Simulation summary

PBE predicts that TaNbO5 [P1] has a lattice constant a of 3.859 Å, a lattice constant b of 3.954 Å and a lattice constant c of 6.804 Å.
PBE gives ZrRuSi2(010) surface [Pmc21] (d_slab = 7.1 Å) (remark: doubtful: it includes the strain energy of another functional's geometry) a surface energy of 2.47 J/m².
PBEsol predicts that HfZrGeTiO8 [I-4] has a density of 6.864 g/cm³, a mean distance to the nearest neighbour of 1.867 Å, a lattice constant a of 4.901 Å, a lattice constant c of 10.44 Å, a mean distance from Zr to its 4 nearest neighbours of 2.111 Å and a mean distance from Ge to its 4 nearest neighbours of 1.777 Å.
PBEsol gives PtPdSi2 [Pmn21] an energy of formation of -0.69 eV per atom.
r2SCAN+rVV10 gives an atomically thin sheet of GeO [P4/nmm] (1 ML) a mean electron mass of 0.40 electron masses.
PBEsol predicts that the (11-20) surface of CdSnSbBi [R3m] (4.7 Å film) has an electron affinity of 4.17 eV.
As measured, Ta (bcc, Im-3m) has a mean surface energy of 2.9 J/m² (value for 0 K). EAM (force field) gives alpha-Ta(110) surface (d_slab = 11.6 Å) a surface energy of 1.97 J/m².
LDA predicts that Mg2ZnO3 [P-3m1] (+1.2% biaxial strain in the (0001) plane ({111} of the parent cubic lattice)) has a calculated widest gap near the Fermi level of 3.273 eV and a calculated gap between filled and empty levels of 3.273 eV.
Experiment gives Rb2PtI6 (Fm-3m) an optical gap of 1.33 eV (powder). HSE06 gives Rb2PtI6 [Fm-3m] a calculated band gap of 1.10 eV.
PBE+D3 predicts that Ag3Br2I(110) surface [I4/mmm] (d_slab = 11.6 Å) has an ionization potential of 5.22 eV.
vdW-DF-cx predicts that a neutral Se interstitial in Sn2Pt2SSe7 [P3m1] (36-atom cell) has a density of states within about 0.4 eV of the Fermi level of 0.283 states/eV per atom.
RPBE gives the (010) surface of HfTiO4 [P21212] (10.1 Å film) an electron affinity of 3.80 eV.
PBE+D3(BJ) predicts that AlGaCO [Pm] has a density of states within about 0.4 eV of the Fermi level of 0.110 states/eV per atom and an energy of mixing from Ga2CO and Al2CO in the R3m structure of -11.10 meV/atom.
PBE+D3 gives an atomically thin sheet of Janus SnSSe [P3m1] (number of layers: 3) (remark: doubtful) an ionization potential of 5.66 eV.
In the lab, S (Fddd) shows a work function of 5.4 eV. LDA gives S(001) surface [Cmmm] (d_slab = 10.3 Å) a work function of 5.44 eV.
Stillinger-Weber (force field) gives Cd2Hg2SeTe3 [R3m] a lowest optical phonon at the zone centre (negative if imaginary) of 30.03 cm⁻¹.
PBE gives PtAu(11-20) surface [P-6m2] (d_slab = 8.3 Å) a density of states within about 0.2 eV of the Fermi level of 0.767 states/eV per atom.
rev-vdW-DF2 predicts that MoSeTe [P3m1] has a calculated smallest direct gap of 0.767 eV.
Experimentally, SnSe (Fm-3m) has a volume of 27.27 Å³/atom (diffraction). r2SCAN+rVV10 predicts that rock-salt SnSe has a volume of 26.7 Å³ per atom.
PBEsol gives Pt substituting for Fe in B2 CoFe [Pm-3m] (1 in 16) a substitution energy of -0.05 eV.
HSE06@PBE predicts that the V(O)^0 defect (3-fold site) in Ga3PO7 [R3m] (supercell of 33 atoms) has a calculated widest gap near the Fermi level of 4.036 eV and a calculated gap between filled and empty levels of 4.036 eV.
r2SCAN predicts that KNa2AsO4(100) surface [I-42m] (d_slab = 14.3 Å) has a surface energy of 0.60 J/m².
optB88-vdW predicts that TaMo(100) surface [Cmmm] (d_slab = 11.2 Å) has a density of states within about 0.2 eV of the Fermi level of 1.173 states/eV per atom.
optB88-vdW predicts that the Te(Sn)^0 defect in a sheet of SnSb2Te4 (28-atom supercell, referenced to the pure elements) (remark: doubtful: it includes the strain energy of another functional's geometry) has a defect formation energy of 1.58 eV.